First-principles data

P4O2S2TeSe (Cm) by rVV10 (remark: without LO-TO splitting) => highest Γ-point phonon frequency 727 cm⁻¹
GeSi₂ (P3̄m1) by vdW-DF3-opt2 => volume per atom 21.1 Å³ per atom
Zn₇S₂Se₃Te₂ (R3m) by r2SCAN => frequency of the lowest Γ-point optical mode (negative values denote imaginary frequencies) 28.19 cm⁻¹
Ba₂SiO₄ (Fddd) by r2SCAN => static dielectric constant 10.3
ZrWVN2 (Cc) by r2SCAN => ΔHf -0.95 eV atom⁻¹
B₂NP (Pmn2₁) by MACE-MPA-0 (machine-learned potential) => Debye temperature from elastic wave velocities 876.4 K
Y₆Pd₂LiZn₃ (I4mm), at the lattice parameters of Y₆Pd₂LiAg₃ by PBEsol => computed E_gap 0.00 eV
RuCuIr₂ (Fm3̄m) by LDA (VWN) => DOS near EF (about ±0.2 eV) 1.631 states/eV per atom, mean Fermi speed 1.916 10⁵ m/s, spin polarisation near the Fermi level -6.27 %, maximum spin magnetic moment on a single atom 0.728 μB
InBF₄ (I4̄2m) by PET-MAD-S 1.6 (machine-learned potential) => ΔHf -2.73 eV atom⁻¹
MgSc2O (R-3m) by optB86b-vdW => DOS near EF (about ±0.2 eV) 0.632 states/eV per atom, mean Fermi speed 2.591 10⁵ m/s
PCl₃ (P6₃), 1 GPa by rVV10 (remark: without LO-TO splitting) => highest Γ-point phonon frequency 466 cm⁻¹
Mg2PtRhCu4 (I4/mmm) by LDA (remark: doubtful: it includes the strain energy of another functional's geometry) => alloy formation enthalpy from the P4/mmm parent compounds MgRhCu₂ and MgPtCu₂ -0.957 meV per atom
CsLiMnTe₂ (I4̄m2), +0.8% equibiaxial strain in (001) by LAK (remark: not the ground state) => computed E_gap 1.59 eV
Al5P2AsSb2 (R3m), on the lattice of Ga5P2AsSb2 by r²SCANh => computed E_gap 1.04 eV
In3Ga2As5 (Imm2) by PET-MAD-S 1.6 (machine-learned potential) (remark: without LO-TO splitting) => highest Γ-point phonon frequency 246 cm⁻¹; vs expt.: In0.6Ga0.4As (alloy, F-43m): highest zone-centre phonon = 255 cm⁻¹ (far-infrared reflectivity)
LaCo₃Pd₂ (Cmmm) by r²SCAN+rVV10 => net magnetization 0.84 μB/atom
Mg₃CdZn₂O₆ (P3m1) by PET-MAD-S 1.6+D3(BJ) (machine-learned potential) => volume per atom 12.3 Å³ per atom
fcc Pd, uniaxially strained by -0.8% along [111] by rSCAN => DOS near EF (about ±0.2 eV) 2.150 states/eV per atom, mean Fermi speed 2.942 10⁵ m/s, Drude plasma energy ħω_p averaged over directions 7.359 eV, free-carrier plasma energy in the ab plane 7.280 eV, ħω_p,c 7.513 eV, orientationally averaged ρλ figure of merit 4.422 10⁻¹⁶ Ω m²; vs expt.: unstrained Pd (Fm-3m): plasma energy = 6.5 eV (crystalline, Drude fit), plasma energy = 5.5 eV, plasma energy = 6.5 eV (crystalline, Drude range up to 0.16 eV, damping 0.16 eV, optical)
SrYAl₄ (F4̄3m), -1% equibiaxial strain in (110) by r²SCAN+SOC => volume per atom 21.3 Å³ per atom
CdNiC₂O₆ (R3̄) by PBEsol+SOC => maximum spin magnetic moment on a single atom 1.581 μB, largest orbital moment magnitude on any atom 0.143 μB
NbCoPdSi2 (I-4m2) by PBEsol => ΔHf -0.52 eV atom⁻¹
MnCoP4 (P2/m) by TM => net magnetization 0.14 μB/atom
CsIn4I5 (I4/m) by rev-vdW-DF2 => computed E_gap 1.90 eV
CoGe (Pnma), -1% biaxial strain in the (010) plane by PBEsol => volume per atom 12.6 Å³ per atom